DFT results

formula	space group	system	functional	calculated smallest direct gap [eV]	measured
defect chalcopyrite HgGa$_{2}$Se$_{4}$	#82	-	HSE06@PBE	1.799	smallest direct gap 1.95 eV (thiogallate, 300 K, optical)
rock-salt LiF	-	at a pressure of 5 GPa	PBE0	12.92	LiF (Fm-3m) at ambient pressure: band gap 13.6 eV (direct)
2H-SiC	-	(0001)-plane biaxial strain: +1.6%, cell clamped out of plane	PBEsol0	5.545	unstrained SiC (3C, F-43m): smallest direct gap 6.0 eV (298 K)
cristobalite-type BPO$_{4}$	-	+1% biaxial strain parallel to (001)	HSE06@PBE	9.693	-
cubic BN	-	-2% biaxial strain parallel to (001)	HSE06@PBE	10.60	BN (hexagonal (layered), P63/mmc): smallest direct gap 6.42 eV (film, 300 K, photocurrent excitation spectroscopy)
tetragonal PbTiO$_{3}$	-	(001)-plane biaxial strain: -3%, cell clamped out of plane	GGA-PBEsol	2.463	-
rutile GeO2	P42/mnm	+1.5% biaxial strain in the (001) plane	optB86b-vdW	1.335	unstrained GeO2 (rutile, P42/mnm): band gap 4.6 eV (single crystal, spectroscopic ellipsometry)
NaLi$_{2}$Sb	#225	-	PBE0@PBE	3.002	-